Computed values

| formula | symmetry | case | theory | remark | result | experiment |
|---|---|---|---|---|---|---|
| cubic RbTaF6 | Fm-3m, no. 225 | - | WC | - | volume 25.7 Å^3/atom | - |
| Ta2WIr | Fm-3m | - | DFT-HSE06 | - | bulk modulus K 283 GPa | - |
| rhombohedral ZnGeO3 | R-3, no. 148 | keeping the ZnHfO3 lattice | DFT-r2SCAN | - | lowest optical-branch frequency at the BZ center (negative for an imaginary mode) 49.07 cm^-1; ε∞ (isotropic average) 4.588; long-wavelength index of refraction (isotropic average) 2.142 | - |
| SbInSe3 | P21/m | on the lattice of SbInS3 | DFT-PBEsol | - | nearest-neighbor distance averaged over all atoms 2.698 Å; first-shell ⟨d⟩ at the Se site 2.770 Å | - |
| hexagonal Ni3InSn2 | P6/mmm, no. 191 | +3% (0001) biaxial strain | DFT-HSE06 | - | calculated energy band gap 0.00 eV | - |
| orthorhombic CsLi2P | Pmmn, no. 59 | - | DFT-PBEsol | - | bulk modulus K 22 GPa | - |
| orthorhombic YLuCo2C2 | Fmmm, no. 69 | - | PBEsol+SOC | - | net spin moment 0.14 μB per atom | - |
| tetragonal MgAl2GeN4 | I-42m, no. 121 | - | evGW@r2SCAN | - | calculated lowest direct bandgap 5.253 eV | - |
| orthorhombic CsRbLi4AsP | Pmm2, no. 25 | - | DFT-PBEsol | - | bulk modulus K 21 GPa | - |
| triclinic TaTiMo10 | P-1, no. 2 | - | PET-MAD-S 1.6 (machine-learned potential) | - | lowest optical-branch frequency at the BZ center (negative for an imaginary mode) 118.4 cm^-1 | - |
| cubic Rb4ClBr3 | Pm-3m, no. 221 | - | DFT-r2SCAN | - | lowest optical-branch frequency at the BZ center (negative for an imaginary mode) 32.24 cm^-1; ε∞ (isotropic average) 2.363; long-wavelength index of refraction (isotropic average) 1.537; optical birefringence (extraordinary minus ordinary) 0.000 | - |
| triclinic Cs2ZrBr3Cl3 | P1, no. 1 | - | r2SCAN+rVV10 | doubtful | me* 2.09 m_e | - |
| tetragonal RhNiHg2 | P4/mmm, no. 123 | keeping the RhNiZn2 lattice | DFT-r2SCAN | - | lowest optical-branch frequency at the BZ center (negative for an imaginary mode) 78.28 cm^-1 | - |
| tetragonal Ti6Ga2C | P4/mmm, no. 123 | - | DFT (LDA) | - | density of states within about 0.2 eV of the Fermi energy 1.039 states/eV per atom | - |
| orthorhombic GaAl2N3 | Imm2, no. 44 | P = 10 GPa | DFT-HSE06 | - | calculated energy band gap 4.55 eV | GaAl2N3 (alloy, P63mc): band gap = 4.87 eV (film, optical transmittance and reflectance) |
| tetragonal FePt2Sb | I4/mmm, no. 139 | - | SevenNet-l3i5 (machine-learned potential) | - | bulk modulus K 167 GPa | - |
| wurtzite MgO | P63mc, no. 186 | - | rigid-ion Morse (force field) | - | volume 12.1 Å^3/atom | MgO (Fm-3m): volume = 9.34 Å³/atom (diffraction) |
| bcc Ta | - | uniaxial strain ∥ [001]: +1% | DFT-r2SCAN | - | density of states within about 0.2 eV of the Fermi energy 1.280 states/eV per atom; avg. Fermi velocity vF 6.117 10⁵ m/s; directionally averaged bare plasma frequency 8.829 eV; free-carrier plasma energy in the ab plane 8.883 eV; c-axis Drude plasma frequency 8.721 eV; ρ0λ averaged over transport directions 4.349 10⁻¹⁶ Ω m² | unstrained Ta (Im-3m): plasma energy = 6.2 eV, plasma energy = 7.2 eV (295 K, Drude fit) |
| hexagonal CrAs2 | P-6m2, no. 187 | - | DFT-HSE06 | - | lowest optical-branch frequency at the BZ center (negative for an imaginary mode) 178.5 cm^-1 | - |
| orthorhombic Ca2Cu3 | Immm, no. 71 | - | PET-OMat-S (machine-learned potential) | - | bulk modulus K 51 GPa | - |
| monoclinic Pb2Sn2SeS2Te | Cm, no. 8 | - | DFT-HSE06 | - | mean bond length at the S site for 6-fold coordination 3.002 Å; mean bond length at the Se site for 6-fold coordination 3.090 Å | - |
| ZrNi2Si2 | I4/mmm | at 10 GPa | DFT-r2SCAN | - | density of states within about 0.2 eV of the Fermi energy 0.541 states/eV per atom | - |
| cubic Au3VTe4 | P-43m, no. 215 | - | AK13 | doubtful | ε∞ (isotropic average) 10.45; long-wavelength index of refraction (isotropic average) 3.233 | - |
| orthorhombic SiS2 | Pna21, no. 33 | - | DFT-HSE06 | - | calculated energy band gap 4.19 eV | - |
| orthorhombic CoNi3Cu2Sn2 | Fmmm, no. 69 | - | DFT-HSE06 | - | lowest optical-branch frequency at the BZ center (negative for an imaginary mode) 69.56 cm^-1 | - |
| orthorhombic RuNO2F6 | Cmmm, no. 65 | - | HSE06+D3(BJ) | - | ΔEf -1.32 eV/atom | - |
| monoclinic K6Ag2IBr3 | C2, no. 5 | - | WC | - | calculated lowest direct bandgap 2.019 eV | - |
| Sr2IrH5 | I4mm | +3.6% uniaxial strain along [001] | PBEsol+D3(BJ) | - | volume 13.1 Å^3/atom | - |
| rhombohedral FrPtF6 | R-3m, no. 166 | - | optB88-vdW | doubtful: it includes the strain energy of another functional's geometry | ΔEf -1.86 eV/atom | - |
| orthorhombic Ba2MgO3 | Immm, no. 71 | - | WC | - | volume 17.1 Å^3/atom | - |
| hexagonal LaScO3 | P63/mmc, no. 194 | - | HISS+SOC | - | calculated energy band gap 5.69 eV | LaScO3 (Pnma): band gap = 6.0 eV (onset of optical conductivity) |
| monoclinic Zn2Ge2Bi3As | C2, no. 5 | - | DFT-HSE06 | - | Hill shear modulus 26.03 GPa; polycrystalline Young's modulus (Hill) 66.06 GPa; Poisson's ratio (Voigt–Reuss–Hill average) 0.269; vL (polycrystal) 3.444 km s⁻¹; transverse elastic wave velocity in the polycrystal 1.936 km s⁻¹; elastic-constant Debye temperature TD 208.2 K | - |